First-principles data

With PET-OMat-S+D3(BJ) (machine-learned potential), we obtain for Cs2Li2SiO4 (space group P-1) (under biaxial strain of -2.4% in the (100) plane) a volume of 15.5 Å³ per atom. With LDA, we obtain for KSnAsCl2 (space group P-6m2) (remark: doubtful: it includes the strain energy of another functional's geometry) a formation energy of -0.88 eV per atom. Calculations on NaH4GaO4 (space group P2/m) with PBE+D3(BJ) yield a formation energy of -1.34 eV per atom. Calculations on Pb2SSe (space group R-3m) (+3% shear strain between [1-100] and [0001]) with MACE-MPA-0 (machine-learned potential) yield a lowest optical phonon at the zone centre (negative if imaginary) of 15.13 cm⁻¹. Calculations on Mg2SSe (space group R3m) with PBEsol yield a volume of 24.3 Å³ per atom. With PBE, we obtain for MnNiS2 (space group Fd-3m) (remark: doubtful: it includes the strain energy of another functional's geometry) a formation energy of -0.42 eV per atom. Calculations on ordered CdS0.5Te0.5 (space group R3m) with PBEsol yield a lattice constant a of 4.357 Å, a lattice constant c of 42.85 Å, a density of 5.439 g/cm³, a mean distance to the nearest neighbour of 2.623 Å, a shortest distance from Te to its first shell of neighbours of 2.759 Å and a longest distance from Te to its first shell of neighbours of 2.816 Å. With GFN1-xTB (tight binding), we obtain for HfTi3VN5 (space group Cm) (under biaxial strain of +1% in the (100) plane) an energy relative to the unstrained cell of 2.835 meV/atom and a mean in-plane stress, positive in tension of 4.252 GPa. In the lab, SrCu2B2O6 (I4/mcm) shows a volume of 12.25 Å³/atom (diffraction). With PBE, we obtain for SrCu2B2O6 (space group I4/mcm) (remark: not the ground state) a volume of 13.0 Å³ per atom. With PET-MAD-S 1.6 (machine-learned potential), we obtain for perovskite SrTaNO2 (space group I4/mcm) a bulk modulus of 179 GPa. Calculations on RuW7 (space group Im-3m) (+0.8% axial strain in the [111] direction) with CHGNet 0.3.0 (machine-learned potential) yield an energy relative to the unstrained cell of 0.712 meV/atom and a uniaxial stress, positive in tension of 1.485 GPa. Experimentally, LiNbO3 (R3c) has a shear modulus of 66.86 GPa (trigonal, single crystal, 298 K, Hill average of single-crystal constants, adiabatic, ultrasonic pulse), a Young's modulus of 170 GPa, a C11 of 200 GPa (trigonal, single crystal, 298 K, adiabatic), a C12 of 54.63 GPa (296 K, ultrasonic velocities) and a C13 of 75 GPa (single crystal, constant field). With LDA, we obtain for ferroelectric LiNbO3 (space group R3c) a shear modulus (Hill average) of 76.57 GPa, a Young's modulus (Hill average) of 191.3 GPa, an elastic constant C11 of 220.1 GPa, an elastic constant C12 of 65.27 GPa and an elastic constant C13 of 81.86 GPa. When unstrained Ag2O (Pn-3m) is measured, the volume is 17.98 Å³/atom (diffraction). With PBEsol, we obtain for cubic Ag2O (space group Pn-3m) (under biaxial strain of -1.6% in the (110) plane) a volume of 17.3 Å³ per atom. With r²SCAN, we obtain for HfNbC2 (space group P4/mmm) (under biaxial strain of +4.5% in the (001) plane) a density of states within about 0.2 eV of the Fermi level of 0.284 states/eV per atom, a mean Fermi velocity of 7.440 10⁵ m/s, an energy relative to the unstrained cell of 84.02 meV/atom and a mean in-plane stress, positive in tension of 22.26 GPa. Calculations on MgLaScO4 (space group I4mm) (on the lattice of MgLaLuO4) with PBEsol yield a mean electron effective mass of 0.64 electron masses. With PBEsol, we obtain for Ta5W5N12 (space group P321) ([11-20], [1-100] shear strain component = +1.5%) a mean distance to the nearest neighbour of 2.090 Å, a shortest distance from W to its first shell of neighbours of 2.071 Å and a longest distance from W to its first shell of neighbours of 2.248 Å. With PBEsol, we obtain for Mg2ZnO3 (space group P-3m1) (-1.6% axial strain in the [0001] direction) a volume of 9.4 Å³ per atom. With r²SCAN, we obtain for a nanosheet of HfSSe a calculated band gap of 1.24 eV. With PET-MAD-S 1.6 (machine-learned potential), we obtain for KAg2PS4 (space group I-42m) (+3% (100) biaxial strain, out-of-plane dimension fixed) an energy relative to the unstrained cell of 9.865 meV/atom and a mean in-plane stress, positive in tension of 2.092 GPa. Calculations on RbInS2 (space group I-42d) with LDA (remark: doubtful: it includes the strain energy of another functional's geometry) yield a formation energy of -1.09 eV per atom. In the lab, BaPbO3 (C2/m) shows a volume of 15.47 Å³/atom (diffraction). With vdW-DF, we obtain for cubic perovskite BaPbO3 a volume of 17.6 Å³ per atom. With HSE06@PBE, we obtain for ordered Al0.75In0.25N (space group Pm-3m) a calculated band gap of 3.34 eV. Calculations on In4C2TeSe (space group R3m) with HSE06 yield a calculated band gap of 0.23 eV. Calculations on ZrO2 (space group I41/amd) (lattice parameters set to TiO2 values) with PBE yield a mean distance to the nearest neighbour of 1.939 Å and a mean distance from the Zr site to its 6 nearest neighbours of 1.975 Å.